{"formula": "tetragonal BaAg5In", "sg": "I-4m2, No. 119", "xc": "r2SCAN", "volume [A^3/atom]": 22}
{"formula": "monoclinic K2Na2Nd4Nb2O13", "sg": "C2/c, No. 15", "xc": "r2SCAN", "volume [A^3/atom]": 15, "measured": "volume = 15.31 Å³/atom (294 K, diffraction)"}
{"formula": "CrP4O12", "sg": "C2/c", "xc": "r2SCAN+U", "volume [A^3/atom]": 12}
{"formula": "orthorhombic FrH2Cl", "sg": "Pmmn, No. 59", "xc": "r2SCAN+rVV10", "volume [A^3/atom]": 25}
{"formula": "triclinic CaAu6Zn3", "sg": "P1, No. 1", "xc": "r2SCAN", "volume [A^3/atom]": 19}
{"formula": "orthorhombic La4Pt3Sn", "sg": "Pmm2, No. 25", "xc": "r2SCAN", "volume [A^3/atom]": 27}
{"formula": "monoclinic KLiPuO3", "sg": "P21/m, No. 11", "xc": "r2SCAN", "volume [A^3/atom]": 16}
{"formula": "orthorhombic NdCu4P2", "sg": "Pnnm, No. 58", "xc": "r2SCAN", "volume [A^3/atom]": 15, "measured": "volume = 15.01 Å³/atom (diffraction)"}
{"formula": "tetragonal Ba4SiAs4", "sg": "P42/nmc, No. 137", "xc": "r2SCAN+rVV10", "volume [A^3/atom]": 33, "measured": "Ba4SiAs4 (P-43n): volume = 32.73 Å³/atom (diffraction)"}
{"formula": "monoclinic Ca3Ce2UAs6", "sg": "C2/m, No. 12", "xc": "r2SCAN+rVV10", "volume [A^3/atom]": 26}
{"formula": "trigonal NaLi2Ba3H9", "sg": "P-3m1, No. 164", "xc": "r2SCAN", "volume [A^3/atom]": 14}
{"formula": "tetragonal Pd12Sn3Te", "sg": "P4/mmm, No. 123", "xc": "r2SCAN", "volume [A^3/atom]": 16}